With MACE-MPA-0 (machine-learned potential), we obtain for V2Mn3CoSn2 (R3m) a volume per atom of 13.9 Å3/atom.
Calculations on CoZrSi (Pnma) (-1.2% biaxial strain in the (010) plane) with HSE06 yield a volume per atom of 14.3 Å3/atom.
With HSE06, we obtain for lead sulfide (Pm-3m) (at 6 GPa) a volume per atom of 21.9 Å3/atom. Measurements on PbS (Fm-3m) at ambient pressure find a volume of 26.15 Å³/atom (diffraction).
Calculations on Sr2As2O2Se3 (C2/m) with r²SCAN yield a volume per atom of 22.3 Å3/atom.